Calculated properties

tetragonal HfCr5Ga2 in P-4m2 | DFT-r2SCAN | atomic volume 13 Å³/atom
orthorhombic YSc4GaN6 in Pmmm | PET-OMAD-S+D3(BJ) (machine-learned potential) | compression modulus 202 GPa
K4Be4AsP3 in Imm2 | HSE12 | polycrystalline shear wave velocity 3.946 km/s | elastic Debye temperature θ_D 468.4 K
Ti2Ta4CN5 in P3m1 | DFT-HSE06 | atomic volume 10 Å³/atom
orthorhombic BP in Fmm2 | DFT-HSE06 | calculated E_g 0.6 eV; vs experimental value: BP (F-43m): band gap 2.0 eV (298 K)
rhombohedral Ta4Mo in R-3m, +0.75% uniaxial strain along [11-20] | OFR2 | calculated E_g 0.0 eV
cubic Gd2Rh6BC in Fm-3m | LDA+U | net magnetic moment μ 1.4 Bohr magnetons per atom
IrPdSi in F-43m | DFT-r2SCAN | calculated E_g 0.0 eV
tetragonal Rb3KSe2 in P-4m2 | DFT-PBEsol (remark: without LO-TO splitting) | ω_max(Γ) 117 cm⁻¹
β-NaN3 | DFT-PBEsol | cell parameter a 3.642 angstrom | c lattice constant 15.24 angstrom | calculated density 1.850 g cm⁻³ | average nearest-neighbor distance ⟨d_NN⟩ 1.510 angstrom | average bond length from Na to its 6 closest atoms 2.505 angstrom; vs experimental value: a = 3.646, c = 15.223 Å (diffraction), density 1.846 g/cm³ (hexagonal, 293 K)
tetragonal ScTiCu4GaAl in P4/mmm | DFT-HSE06 | calculated E_g 0.0 eV
hexagonal Zr3IrCu2Zn3 in P-62m | MACE-MPA-0 (machine-learned potential) | elastic tensor component C44 48.38 GPa | ν (Hill average) 0.334 | polycrystalline longitudinal elastic wave velocity v_l 4.416 km/s | polycrystalline shear wave velocity 2.206 km/s | elastic Debye temperature θ_D 288.9 K
monoclinic In2S3 in C2/m | TM | atomic volume 23 Å³/atom; vs experimental value: In2S3 (R-3c): volume 21.83 Å³/atom (diffraction)
Ge3C in R-3m | PET-OMat-S (machine-learned potential) | shear modulus (VRH average) 48.29 GPa | Young's modulus E in the Hill approximation 121.0 GPa | elastic tensor component C11 134.2 GPa | elastic tensor component C12 46.02 GPa | elastic tensor component C13 47.58 GPa | elastic tensor component C33 195.3 GPa
monoclinic Cd4MgZnSe5Te in Cm, -1% biaxial strain in the (001) plane | N12 | atomic volume 28 Å³/atom
LaFClI in R3m, +0.75% biaxial strain in the (0001) plane | PET-MAD-S 1.6+D3(BJ) (machine-learned potential) | elastic strain energy 1.263 meV per atom | direction-averaged in-plane stress σ_ip (positive for tension) 0.948 GPa
K2Li2TiSe4 in C2/m | DFT-PBEsol | formation energy from the elements -1.2 eV per atom
TiAl3-type Pd3In in I4/mmm, +1.5% uniaxial strain along [110] | PET-OMat-S (machine-learned potential) | atomic volume 17 Å³/atom
tetragonal Ba2SrZn in P4mm | PET-OMAD-S (machine-learned potential) | atomic volume 43 Å³/atom
tetragonal RbNa2CuO2 in I4/mmm | GAM (remark: doubtful: it relaxed to a cell whose proportions differ from the given one's by over 8%) | minimum optical phonon frequency ω_min at the Γ point (imaginary modes negative) 68.14 cm⁻¹
BaSr2W2O9 in R3m | DFT (LDA) (remark: doubtful: the cell and its end members may not have kept one structure) | mixing energy relative to Ba3W2O9 and Sr3W2O9 in the R-3m structure 5.059 meV per atom
orthorhombic TaAlSn in Imma | DFT-PBEsol | polycrystalline shear wave velocity 2.453 km/s | elastic Debye temperature θ_D 289.7 K
PtIr2Cu3 in P-6m2, +2.25% biaxial strain in the (0001) plane, other dimensions held | DFT-PBEsol (remark: without LO-TO splitting) | ω_max(Γ) 225 cm⁻¹
trigonal TiPt2S3Se3 in P3m1, -3% biaxial strain in the (0001) plane | r²SCAN+rVV10 | density of electronic states g(E) within roughly 0.2 eV on either side of the Fermi level 0.077 states/eV per atom